* monoclinic Hf5SnN6 (space group C2/m), (010) biaxial strain, ε = -2.4%: PBEsol (remark: doubtful) smallest first-neighbour distance of hafnium 2.173 angstrom, out-of-plane strain ε⊥ for the (010) orientation 1.798 %
* monoclinic SiSn (space group C2/c), (001) biaxial strain, ε = +0.5%: GFN1-xTB (tight binding) (remark: without LO-TO splitting) highest phonon wavenumber at q = 0 (without LO–TO splitting) 513 cm^-1
* tetragonal MnCd3 (space group P4/mmm), +1.5% [100]/[001] shear strain: PBE average nearest-neighbor distance 2.976 angstrom, smallest first-neighbour distance of manganese 2.976 angstrom, longest Mn bond length in the first coordination shell 3.139 angstrom
* orthorhombic MnCoPtPd (space group Pmm2): PET-OMat-S (machine-learned potential) bulk modulus B0 143 GPa
* tetragonal RbCuTiN2 (space group P-4m2): PBEsol electron band mass 0.42 mₑ
* β-NaFeO2-type LiInSe2: HSE06@PBE calculated E_gap 2.51 eV; vs measured: band gap 2.86 eV
* tetragonal MgZnO2 (space group I-42d), (100) biaxial strain, ε∥ = +1%, ε⊥ = 0: PBEsol (remark: without LO-TO splitting) highest phonon wavenumber at q = 0 (without LO–TO splitting) 527 cm^-1
* orthorhombic Hf3TiO8 (space group Cmmm): SevenNet-l3i5 (machine-learned potential) (remark: without LO-TO splitting) highest phonon wavenumber at q = 0 (without LO–TO splitting) 683 cm^-1
* tetragonal GaAs (space group I4mm), P = 1.5 GPa: optB88-vdW atomic volume 21.1 Å³/atom; vs measured: GaAs (F-43m) at ambient pressure: volume 22.59 Å³/atom (diffraction)
* rhombohedral AlF3: PBE modulus of rigidity (Hill average) 56.64 GPa, Hill-averaged Young's modulus 110.9 GPa, elastic stiffness constant C11 102.4 GPa, elastic stiffness constant C12 -40.65 GPa, elastic stiffness constant C13 21.77 GPa
* trigonal Ag2MnV3O8 (space group P31c): PBE+U max. atomic spin moment ms 4.540 μ_B
* trigonal HfPI (space group P3m1): PET-MAD-S 1.6+D3(BJ) (machine-learned potential) atomic volume 27.0 Å³/atom
* rhombohedral KNO3 (space group R3m): PBE electron band mass 2.60 mₑ
* B2 RuAl (space group Pm-3m), +1.6% strain applied along the [001] axis: revPBE lowest zone-centre optic mode frequency (negative when imaginary) 299.6 cm^-1
* Ruddlesden-Popper Sr2SnO4 (space group I4/mmm), (001) biaxial strain, ε = -0.75%: PET-MAD-S 1.6 (machine-learned potential) atomic volume 14.7 Å³/atom
* rhombohedral Sb, (0001) biaxial strain, ε = +1%: PBEsol (remark: doubtful) density of states within about 0.2 eV of the Fermi energy 0.087 states/eV per atom